Calculated properties

Crystal & Symmetry & Case & lab value & Method & Remark & Result \\
\hline
PbZnO2 & P4/nmm & +1% biaxial strain in the (001) plane & - & PBE+D3(BJ) & - & lowest q = 0 optical phonon frequency ν_opt (minus sign if imaginary) 33.25 cm⁻¹ \\
molybdenum(IV) telluride & - & nanosheet & - & PBE0@PBE & - & E_vac − E_VBM 5.3 eV \\
Y2BiO2 & I4/mmm & -0.75% biaxial strain in the (001) plane & - & PBE & doubtful & electronic density of states near the Fermi level (within about 0.2 eV) 0.119 states/eV per atom \\
BaHg2Si2Te7 & Pc, monoclinic & - & - & PW91 & doubtful: it includes the strain energy of another functional's geometry & formation energy per atom -0.4 eV per atom \\
Be2RuPt & P4/mmm, tetragonal & - & - & PET-OMAD-S (machine-learned potential) & without LO-TO splitting & maximum zone-center phonon frequency (no LO-TO splitting) 498 cm⁻¹ \\
bismuth orthotantalate & I41/a, tetragonal & - & BiTaO4 (Pnna): volume = 13.72 Å³/atom (diffraction) & PET-OMAD-S (machine-learned potential) & - & mean atomic volume 13 A^3/atom \\
CuO2 & Fd-3m & at 2 GPa & - & PBE+U & - & net magnetic moment μ 0.3 Bohr magnetons per atom \\
Pb2ZrTiO6 & P4mm & - & - & r²SCAN & - & harmonic mean of the directional hole effective masses 0.542 m0 \\
WVCN & Pmm2, orthorhombic & pressurized to 4 GPa & - & PBE & - & electronic density of states near the Fermi level (within about 0.2 eV) 0.132 states/eV per atom \\
Zr2GeSiO8 & I-4 & +0.8% uniaxial strain along [100] & - & PBE & - & strain-induced change in total energy 0.516 meV atom⁻¹; σ (uniaxial, tension positive) 2.197 GPa \\
PbS & - & sheet & - & optB88-vdW & - & electron affinity (EA) 2.8 eV \\
Tm2Fe3RuGe4 & P-4m2, tetragonal & - & - & PBE & - & mean atomic volume 16 A^3/atom \\
ordered Sn0.25Si0.75O2 & Imm2, orthorhombic & - & - & rigid-ion Morse (force field) & - & largest normal-mode wavenumber at the simulation cell's Brillouin-zone center 1040 cm⁻¹; energy relative to the ordered Cmmm structure 6.145 meV atom⁻¹ \\
scheelite-type hafnium germanate & - & sheared by +2.25% between the [100] and [001] axes & - & optB88-vdW & - & calculated band gap Eg 4.3 eV \\
WSSe & P-6m2, hexagonal & (0001) in-plane biaxial strain of -2% & WSSe (P3m1): optical gap = 1.89 eV (film, 1 layer, 4 K, reflectance contrast and photoluminescence) & PBE0 & - & calculated band gap Eg 2.1 eV \\
ordered Mg0.5Zn0.5 & P-6m2, hexagonal & (0001) in-plane biaxial strain of -0.75% & - & LDA & - & electronic density of states near the Fermi level (within about 0.2 eV) 0.296 states/eV per atom; mean Fermi velocity ⟨vF⟩ 10.87 10⁵ m/s; strain-induced change in total energy 0.721 meV atom⁻¹; average in-plane normal stress (+ tensile, − compressive) -0.664 GPa \\